- MnFe₂Co(010) (space group Imm2), slab thickness = 4.0 Å: r²SCAN work function φ 4.70 eV
- NiSi₂P₃(010) (space group Imm2), slab thickness = 11.1 Å: optB86b-vdW work function φ 5.67 eV
- W₂GeSi₃, (010)-oriented film, thickness ≈ 12 Å, indexed as {110} in the underlying tetragonal cell, Pt substituted for the outermost Ge: PBEsol work function φ 4.88 eV
- dhcp Co (space group P63/mmc), (0001) surface, 13.9 Å film: PBEsol work function φ 5.10 eV; vs experimental value: Co (hcp, P63/mmc): work function 5.1 eV ((0001) face, 300 K, photoemission)
- palladium (Pd), (111)-oriented film, thickness ≈ 11 Å, Au substituted for the outermost Pd: PBEsol work function φ 5.35 eV
- NiCuAl₂(110) (space group P4/mmm), slab thickness = 8.3 Å: PBE work function φ 4.70 eV
- TaNb₂C₃(001) (space group Immm), slab thickness = 19.0 Å: PBEsol work function φ 3.77 eV
- HfVO₄(010) (space group Cmmm), slab thickness = 6.7 Å: PBE work function φ 5.12 eV
- TiNbCN(112̄0) (space group R3m), slab thickness = 7.7 Å: PBE work function φ 3.33 eV
- Hf₂TiC₃(001) (space group I4/mmm), slab thickness = 13.5 Å: PBEsol (remark: doubtful) work function φ 4.11 eV
- CaCd₃(111) (space group Pm3̄m), slab thickness = 5.3 Å: revPBE work function φ 3.02 eV
- Si₂SnGe(110) (space group P4/mmm), slab thickness = 5.4 Å: PBEsol work function φ 4.30 eV